[PBEsol] ordered Si0.25Ge0.75 (P-6m2), +2% axial strain in the [1-100] direction: unit cell dimension a = 4.021 Å, lattice parameter c = 12.98 Å, density = 4.553 g/cc, average nearest-neighbor distance ⟨dNN⟩ = 2.424 Å, shortest bond length from Ge to its first coordination sphere = 2.429 Å, d_max from Ge to its first coordination shell = 2.474 Å
[EAM (force field)] W3Mo4 (R3m), uniaxially strained by +1.5% along [0001], zero transverse strain: energy difference ΔE with respect to the unstrained lattice = 4.996 meV atom⁻¹, σ (uniaxial, tension positive) = 6.620 GPa
[AM05] bcc indium: volume per atom = 26.3 Å3/atom; vs measured: In (I4/mmm): volume = 26.14 Å³/atom (diffraction)
[LDA] WSTe (P-3m1): softest optical mode frequency at q = 0 (negative if unstable) = 29.96 cm-1
[LDA] Li2TaSbO6 (R3): volume per atom = 10.2 Å3/atom
[MS2] trigonal tellurium (P3_121) (remark: doubtful: the gap is so narrow that the bands may be crossed or inverted): calculated band-gap energy = 0.10 eV; vs measured: band gap = 0.33 eV (hexagonal)
[PBEsol] RbMnSb (P4/nmm): isotropic aggregate VS = 1.699 km s⁻¹, Debye temperature from elastic wave velocities = 181.1 K
[LDA] ZnCo3C (Pm-3m): C44 = 98.64 GPa, max. atomic spin moment ms = 0.342 μB, Poisson's ratio (Voigt–Reuss–Hill average) = 0.289, aggregate compressional wave velocity VP = 7.116 km s⁻¹, isotropic aggregate VS = 3.875 km s⁻¹, Debye temperature from elastic wave velocities = 601.6 K
[r2SCANh] K2WO4 (potassium tungstate) (C2/m), pressurized to 6 GPa: calculated band-gap energy = 6.35 eV
[PBEsol] TlGaTe2 (thallium gallium telluride) (I4/mcm): density of states N(E) averaged over approximately EF ± 0.4 eV = 0.312 states/eV per atom
[PBE] Pt2CuIn (P4/mmm), -2% axial strain in the [100] direction: volume per atom = 15.8 Å3/atom
[PBE+D3(BJ)] ordered W0.5Mo0.5S0.5Se1.5 (Cm): volume per atom = 19.2 Å3/atom